Computed values

[r2SCAN] K4Cu4SeS3 [Imm2], (010) plane strained biaxially by +2.4%, remaining dimensions unchanged: strain energy = 11.40 meV/atom, average in-plane stress (tensile positive) = 3.240 GPa
[PET-OMat-S (machine-learned potential)] Ti2IrN [R-3m]: atomic volume = 12.5 Å3/atom
[CAM-B3LYP] VIrGe [F-43m]: lowest zone-center optical phonon frequency (negative if imaginary) = 235.3 1/cm
[LDA] CaMg2CdO4 [Cmmm]: theoretical band gap Eg = 2.17 eV
[PBEsol] Ti3ReNi2 [P4/mmm], uniaxially strained by +1.5% along [100]: atomic volume = 13.8 Å3/atom
[HSE06] delafossite CuGaO2, biaxially strained by -0.5% in the (10-10) plane: theoretical band gap Eg = 2.46 eV [observed: unstrained CuGaO2 (R-3m): band gap = 2.55 eV (powder, optical absorption)]
[PBEsol] Sr2MnO3 [Immm], uniaxially strained by +1% along [010]: lowest zone-center optical phonon frequency (negative if imaginary) = 125.6 1/cm
[HSE06] PtGaF6 [C2/m]: theoretical band gap Eg = 0.00 eV
[DSH] TiIrSb [F-43m], on the lattice of TiIrBi: theoretical Eg^dir = 1.968 eV [observed: unstrained TiIrSb (F-43m): smallest direct gap = 2.4 eV (powder, diffuse reflectance)]
[evGW0@r²SCAN] B5P2AsBi2 [C2], at a pressure of 10 GPa: theoretical band gap Eg = 1.54 eV
[LDA (VWN)] Ta2W2S7Se [P3m1]: density of states within about 0.4 eV of the Fermi energy = 0.441 states/eV per atom
[r²SCAN+SOC] VRu2Zn [P4/mmm]: theoretical band gap Eg = 0.00 eV
[r2SCAN] Ba3P2O2Se6 [P-3m1], biaxially strained by +1.5% in the (0001) plane: strain energy = 1.817 meV/atom, average in-plane stress (tensile positive) = 0.667 GPa
[r2SCAN] Sr4As2HBr [R-3m]: formation energy from the elements = -1.44 eV/atom
[HSE06] LiHTe [Ama2] (remark: doubtful): electron effective mass m* = 0.58 m₀
[LDA] SnCd2Zn3Te6 [P3m1]: electron effective mass m* = 0.89 m₀
[PBEsol] Sc3Rh2 [P-3m1]: atomic volume = 19.0 Å3/atom
[TM] V3Mo2 [R-3m], uniaxially strained by -0.75% along [0001]: density of states within about 0.2 eV of the Fermi energy = 0.973 states/eV per atom, strain energy = 0.511 meV/atom, longitudinal stress in uniaxial tension (+) or compression (−) = -1.010 GPa
[HSE06] Na2ThAs2 [P-3m1], in the Na2ThP2 lattice: theoretical band gap Eg = 1.78 eV
[EAM (force field)] TiAgAl2 [Fm-3m]: elastic constant C11 = 77.74 GPa, elastic constant C12 = 81.79 GPa, elastic constant C44 = 43.68 GPa
[r2SCAN] MgCd2Zn2O5 [Imm2]: formation energy from the elements = -1.67 eV/atom
[HSE06] RbC2N2Br [C2/m], -2.25% biaxial strain in the (001) plane: theoretical band gap Eg = 6.66 eV
[HSE06] W2Mo [Cmmm]: atomic volume = 15.7 Å3/atom
[HSE06] ScAlN2 [P4/mmm], biaxially strained by -0.8% in the (001) plane: theoretical band gap Eg = 1.78 eV